DFT results

[r2SCAN] tetragonal Sn5C4Ge (No. 119): wavenumber of the lowest-lying optical phonon at the Brillouin zone centre (negative if imaginary) = 53.23 1/cm
[vdW-DF3-opt2] SrPdCuZn (R3m): calculated electronic band gap = 0.00 eV
[HSE06] NbRhCo4 (F-43m): cell volume per atom = 12.9 Å3/atom
[rev-vdW-DF2] orthorhombic Sn2CAs4 (No. 41): DOS near EF (about ±0.4 eV) = 0.226 states/eV per atom
[r2SCAN] scheelite-type strontium molybdate(VI) (No. 88): cell volume per atom = 14.6 Å3/atom; vs experiment: volume 14.71 Å³/atom (diffraction)
[PBEsol] Pd2Ni (I4/mmm), +3% uniaxial strain along [001]: wavenumber of the lowest-lying optical phonon at the Brillouin zone centre (negative if imaginary) = 123.7 1/cm
[rVV10] monoclinic TlAuBr4 (No. 12), -2.25% biaxial strain in the (010) plane, other dimensions held (remark: without LO-TO splitting): highest phonon wavenumber at q = 0 (without LO–TO splitting) = 225 1/cm
[PET-MAD-S 1.6 (machine-learned potential)] Co3Si (P63/mmc), -2.4% uniaxial strain along [0001] (remark: without LO-TO splitting): highest phonon wavenumber at q = 0 (without LO–TO splitting) = 420 1/cm
[SOGGA] NbNi2In (Fm-3m): wavenumber of the lowest-lying optical phonon at the Brillouin zone centre (negative if imaginary) = 135.3 1/cm
[GFN1-xTB (tight binding)] trigonal GeSn6C (No. 156): cell volume per atom = 26.6 Å3/atom
[r2SCAN] rhombohedral Cd5Se3Te2 (No. 160) (remark: without LO-TO splitting): highest phonon wavenumber at q = 0 (without LO–TO splitting) = 194 1/cm
[HSE06] monoclinic Nb6C3N2 (No. 12): cell volume per atom = 11.7 Å3/atom
[PBEsol] tetragonal AuV (No. 129): DOS near EF (about ±0.2 eV) = 1.164 states/eV per atom, average vF = 2.368 10⁵ m/s, spin polarization near EF = 10.10 %, highest spin moment of any atom = 0.345 Bohr magnetons
[r2SCAN] AgTaO3 (C2/m), +0.8% biaxial strain in the (010) plane: E(ε) − E(0) = 1.070 meV per atom, mean in-plane stress σ∥ (positive = tensile) = 1.487 GPa
[r2SCAN+SOC] tetragonal Ti2HfScSb2 (No. 107): cell volume per atom = 20.4 Å3/atom
[LDA] orthorhombic TiHfSi (No. 46): DOS near EF (about ±0.2 eV) = 0.486 states/eV per atom, relative total energy (P-62m phase taken as zero) = 77.17 meV per atom
[PBEsol] tetragonal MgAs2 (No. 98): electron band mass = 0.12 mₑ
[HSE06] trigonal AlGa3PAs3 (No. 156), +2% biaxial strain in the (0001) plane: calculated smallest direct gap = 1.320 eV, E(ε) − E(0) = 9.685 meV per atom, mean in-plane stress σ∥ (positive = tensile) = 3.362 GPa
[r2SCAN] MgZnGeO4 (Imma): avg. distance from Zn to its 6 NNs = 2.091 Å
[r2SCAN+D3(BJ)] monoclinic ReZrS4 (No. 8): wavenumber of the lowest-lying optical phonon at the Brillouin zone centre (negative if imaginary) = 126.1 1/cm
[r2SCAN] trigonal Al2In2P3As (No. 156) (remark: without LO-TO splitting): highest phonon wavenumber at q = 0 (without LO–TO splitting) = 439 1/cm
[PBEsol] cubic cerium(IV) oxide, +1.5% biaxial strain in the (111) plane, other dimensions held (remark: without LO-TO splitting): highest phonon wavenumber at q = 0 (without LO–TO splitting) = 415 1/cm; vs experiment: unstrained CeO2 (cubic fluorite, Fm-3m): highest zone-centre phonon 464 cm⁻¹ (ceramic, 300 K, Raman scattering)
[MACE-MPA-0 (machine-learned potential)] Zr2GaN (R3m): bulk modulus K = 145 GPa
[PET-OMat-S (machine-learned potential)] quaternary Heusler CoFeCrGe: G_VRH = 77.68 GPa, Hill Young's modulus EH = 207.2 GPa, second-order elastic constant C11 = 262.5 GPa, second-order elastic constant C12 = 180.0 GPa, second-order elastic constant C44 = 118.5 GPa, polycrystalline Poisson's ratio ν (Hill average) = 0.334
[HSE06] Sr3GeO5 (P-43m), at 5 GPa: calculated smallest direct gap = 3.985 eV
[r2SCAN] GaAlS3 (Cc), +1.5% uniaxial strain along [001], other dimensions held: calculated electronic band gap = 2.69 eV
[r2SCAN+SOC] monoclinic MgCu2SiSeTe3 (No. 8) (remark: doubtful: it includes the strain energy of another functional's geometry): enthalpy of formation = -0.40 eV atom⁻¹
[PET-OMAD-S (machine-learned potential)] orthorhombic GeSiC (No. 44), -3% uniaxial strain along [100] (remark: without LO-TO splitting): highest phonon wavenumber at q = 0 (without LO–TO splitting) = 728 1/cm
[PBEsol] tetragonal tungstic oxide (No. 130), +3% uniaxial strain along [110] (remark: without LO-TO splitting): highest phonon wavenumber at q = 0 (without LO–TO splitting) = 1049 1/cm
[vdW-DF] Ag2CaPbBr6 (R3): cell volume per atom = 33.9 Å3/atom
[TM] rhombohedral ScAlO3 (scandium orthoaluminate) (No. 148): calculated electronic band gap = 4.53 eV
[r2SCAN+rVV10] monoclinic TaBiPbBaO6 (No. 8): cell volume per atom = 15.4 Å3/atom